crystal & space group & case & theory & remark & result & lab value \\
\hline
Co$_{3}$Ti & R-3m & - & r2SCAN+rVV10 & doubtful & volume 11.4 Å3/atom & Co3Ti (Pm-3m): volume = 11.38 Å³/atom (diffraction) \\
Mg$_{2}$NaCsAs$_{2}$ & P4mm & - & DFT-PBEsol & - & average electron effective mass 0.13 m₀ & - \\
Al$_{3}$InP$_{2}$Sb$_{2}$ & P-4m2 & - & DFT-HSE06 & - & lowest zone-centre optic mode frequency (negative when imaginary) 61.69 1/cm & - \\
Zr$_{4}$C$_{5}$ & I4/m & - & DFT-HSE06 & - & volume 14.3 Å3/atom & - \\
SnSiO$_{4}$ & Cmmm & +1.5% shear deformation between [001] and [010] & DFT-HSE06 & - & calculated E$_{g}$ (direct) 4.104 eV & - \\
PbSnSSe & R3m & -0.8% uniaxial strain along [1-100] & CHGNet 0.3.0 (machine-learned potential) & doubtful: the cells may differ in a second way, such as a distortion that only some of them made, so their differences needn't come from the stated change; without LO-TO splitting & highest optical phonon frequency at Γ 161 1/cm & - \\
Zn$_{5}$S$_{3}$Se$_{2}$ & I-4m2 & - & PET-OMat-S (machine-learned potential) & - & E$_{form}$ -0.77 eV atom⁻¹ & - \\
Zr$_{6}$MoTi$_{2}$N$_{3}$ & C2/m & - & PBEsol+DMFT & - & long-time d-shell moment in the paramagnet (maximum over sites) 0.220 μB; max. d-shell μ$_{inst}$ 1.796 μB; mass enhancement m*/m 1.083 & - \\
AgRb$_{5}$C$_{2}$O$_{6}$F$_{2}$ & Pm & - & DFT-PBEsol & without LO-TO splitting & highest optical phonon frequency at Γ 1464 1/cm & - \\
SnLaMg & P6$_{3}$/mmc & - & SevenNet-0 (machine-learned potential) & without LO-TO splitting & highest optical phonon frequency at Γ 232 1/cm & - \\
Hf$_{4}$SSe$_{7}$ & P3m1 & - & HSE06+D3(BJ) & - & calculated electronic band gap 1.17 eV & - \\
Y$_{2}$Sm$_{3}$Mg & P4/mmm & - & DFT-PBEsol & - & volume 31.4 Å3/atom & - \\
V$_{2}$CSn MAX phase & - & - & SCAN & - & D(E) averaged from about 0.2 eV below to about 0.2 eV above E$_{F}$ 0.662 states/eV per atom & - \\
Pd2Zn3 & P-3m1 & - & DFT-HSE06 & - & calculated electronic band gap 0.00 eV & - \\
AgLiO$_{2}$ & Pmna & - & HSE12s+SOC & - & volume 11.3 Å3/atom & - \\
ScAg$_{2}$F$_{5}$ & Immm & under 6 GPa & DFT-HSE06 & - & calculated electronic band gap 3.46 eV & - \\